When BaO3Sn (space group R-3) (pressure: 15 GPa) is calculated with BLYP+D3, the calculated smallest direct gap is 3.111 eV. In experiments on BaO3Sn (cubic perovskite, Pm-3m) at ambient pressure, the smallest direct gap is 3.1 eV (single crystal, optical transmission).
We ran HSE06 hybrid DFT on cubic O3PbTi (space group Pm-3m) and found that its calculated smallest direct gap is 2.737 eV and its median energy of the optical transitions is 6.925 eV.
We ran HSE06 hybrid DFT on TlLaIn2Cl6 (space group R3) and found that its calculated smallest direct gap is 4.638 eV and its hole mass (harmonic mean over directions) is 2.296 m_e.
We ran revPBE0 on AgPRb2 (space group Cmcm) and found that its calculated smallest direct gap is 2.490 eV.
We ran MGGAC on gahnite (Al2O4Zn) (applied [001]–[110] shear of +1.5%) and found that its calculated smallest direct gap is 4.956 eV.
When chalcopyrite AlCuS2 (space group I-42d) (+2% equibiaxial strain in (110), other strain components zero) is calculated with HSE06 hybrid DFT, the calculated smallest direct gap is 2.986 eV and the median energy of the optical transitions is 7.735 eV. Experiment gives unstrained AlCuS2 (I-42d) a band gap of 3.6 eV (direct).
We ran HSE06+D3 on C22F14 (space group C2/m) and found that its calculated smallest direct gap is 3.125 eV. Experiment gives C22F14 (P21/c) an optical gap of 1.78 eV (film, spectroscopic ellipsometry).
When Mg5S3Te2 (space group Immm) is calculated with HISS, the calculated smallest direct gap is 1.354 eV.
We ran HSE06 hybrid DFT on GeSc2Te4 (space group C2/m) and found that its calculated smallest direct gap is 1.286 eV.
When GeBi2Te4 (space group R-3m) is calculated with LDA (VWN), the calculated smallest direct gap is 0.614 eV. As measured, it has a band gap of 0.23 eV.
When Ag2Cl8Hg2Pd (space group C2/m) is calculated with DD-r²SCANH, the calculated smallest direct gap is 3.570 eV.
When LaO6Sr2Ta (space group C2/m) (-3% equibiaxial strain in (001)) is calculated with HSE06 hybrid DFT, the calculated smallest direct gap is 5.322 eV, the energy relative to the unstrained cell is 16.27 meV/atom and the mean in-plane stress, positive in tension is -5.655 GPa.
We ran PBE0 on Hg6SSeTe4 (space group P3m1) (remark: doubtful: the run may have ended in a false, metastable or unconverged electronic or spin state) and found that its calculated smallest direct gap is 0.539 eV.
When Cs2AuI3Br2 (space group P-1) is calculated with LC-ωPBE, the calculated smallest direct gap is 4.390 eV.
We ran r2SCAN meta-GGA on Bi2Cs3Rb3 (space group P3m1) (+1.6% equibiaxial strain in (0001), other strain components zero) and found that its calculated smallest direct gap is 0.329 eV.
When CdSe (space group P6_3/mmc) is calculated with rev-vdW-DF2+SOC (remark: doubtful: the gap is so narrow that the bands may be crossed or inverted), the calculated smallest direct gap is 0.188 eV. Experiment gives CdSe (P63mc) a band gap of 1.7 eV (300 K).